DFT results

1. B33 HfPt in Cmcm: revPBE+D3 volume 18.2 Å³ per atom [experimental value: HfPt (Pm-3m): volume = 16.85 Å³/atom (diffraction)]
2. C15 Al2Yb: PET-OMATPES (a learned potential that was trained on r²SCAN), at its own relaxed structure and not DFT's volume 19.7 Å³ per atom
3. tetragonal Mn3O4 in I41/amd: r²SCAN0 volume 11.1 Å³ per atom [experimental value: volume = 11.25 Å³/atom (295 K, diffraction)]
4. rock-salt EuS in Fm-3m: HSEsol volume 25.6 Å³ per atom [experimental value: volume = 26.58 Å³/atom (diffraction)]
5. NiTa2O6 in P42/mnm: r²SCANh volume 11.2 Å³ per atom [experimental value: volume = 11.33 Å³/atom (diffraction)]
6. B1 AsPr: rVV10 volume 28.8 Å³ per atom [experimental value: volume = 26.96 Å³/atom (diffraction)]
7. CsCl-type ClTl: MACE-MPA-0 (a learned potential that was trained on PBE), at its own relaxed structure and not DFT's volume 29.5 Å³ per atom [experimental value: volume = 29.68 Å³/atom (diffraction)]
8. jamesonite FePb4S14Sb6: r²SCAN+D4 volume 24.4 Å³ per atom [experimental value: volume = 23.81 Å³/atom (diffraction)]
9. KBiSe2 in R-3m: PBE volume 31.4 Å³ per atom [experimental value: volume = 30.22 Å³/atom (298 K, diffraction)]
10. monoclinic Na2O7Ti3 in P21/m: vdW-DF-cx volume 12.1 Å³ per atom [experimental value: volume = 12.16 Å³/atom (diffraction)]
11. cubic HfMo2 in Fd-3m: vdW-DF3-opt2 volume 17.7 Å³ per atom [experimental value: volume = 18.13 Å³/atom (diffraction)]
12. monoclinic H2Mg7O16Si4 in C2: BLYP volume 9.8 Å³ per atom [experimental value: H2Mg7O16Si4 (Pmma): volume = 9.28 Å³/atom (diffraction)]
13. orthorhombic Ba3Se7Th in Imm2: HSE06+D3 volume 30.1 Å³ per atom
14. LiAl(PO4)(OH) in P-1: r²SCAN volume 8.9 Å³ per atom [experimental value: volume = 8.90 Å³/atom (diffraction)]
15. monoclinic Ba2Cu3NaS5 in C2/m: r²SCAN0 volume 21.4 Å³ per atom [experimental value: volume = 21.35 Å³/atom (293 K, diffraction)]
16. NaCl-type CaTe: revPBE+D3 volume 30.7 Å³ per atom [experimental value: volume = 31.93 Å³/atom (diffraction)]
17. elpasolite Cl6Cs2FeNa: r²SCAN+rVV10 volume 27.0 Å³ per atom [experimental value: volume = 27.64 Å³/atom (300 K, diffraction)]
18. monoclinic Bi2Mo3O12 in P21/c: HSEsol volume 13.8 Å³ per atom [experimental value: volume = 14.13 Å³/atom (296 K, diffraction)]
19. SnGeS3 in P21/c: PBE+D3 volume 23.9 Å³ per atom [experimental value: volume = 24.47 Å³/atom (diffraction)]
20. TmFeO3 in Pnma: r²SCAN+U volume 11.0 Å³ per atom [experimental value: volume = 11.10 Å³/atom (diffraction)]
21. AlB2-type B2Cr in P6/mmm: PBEsol volume 7.4 Å³ per atom [experimental value: volume = 7.82 Å³/atom (diffraction)]
22. trigonal F6Rb2Zr in P-3m1: optB88-vdW volume 17.2 Å³ per atom [experimental value: volume = 17.60 Å³/atom (diffraction)]
23. orthorhombic Bi2O6W in Pca21: r²SCAN volume 13.9 Å³ per atom [experimental value: volume = 13.55 Å³/atom (diffraction)]
24. Sr2CuO2Br2 in I4/mmm: B3LYP (remark: it relaxed far from the starting structure) volume 28.3 Å³ per atom [experimental value: volume = 19.50 Å³/atom (diffraction)]
25. B2 CoHf in Pm-3m: PBE volume 15.9 Å³ per atom [experimental value: volume = 15.84 Å³/atom (diffraction)]
26. trigonal Na2O3S in P-3: BEEF-vdW volume 13.8 Å³ per atom [experimental value: volume = 13.10 Å³/atom (diffraction)]
27. AlC3Nb4 MAX phase: B3LYP volume 13.2 Å³ per atom
28. corundum-type Mg4Ta2O9 in P-3c1: PBE volume 11.1 Å³ per atom [experimental value: volume = 10.82 Å³/atom (diffraction)]
29. ZrGeTe4 in Cmc21: r²SCAN+D4 volume 30.4 Å³ per atom [experimental value: volume = 29.04 Å³/atom (150 K, diffraction)]
30. orthorhombic CsLu7Se11 in Cmce: revPBE+D3 volume 27.4 Å³ per atom [experimental value: volume = 28.19 Å³/atom (293 K, diffraction)]
31. orthorhombic EuMnO3: r²SCAN volume 11.2 Å³ per atom [experimental value: volume = 11.67 Å³/atom (diffraction)]
32. orthorhombic AsCeRh in Pnma: AM05 volume 18.9 Å³ per atom [experimental value: volume = 19.92 Å³/atom (diffraction)]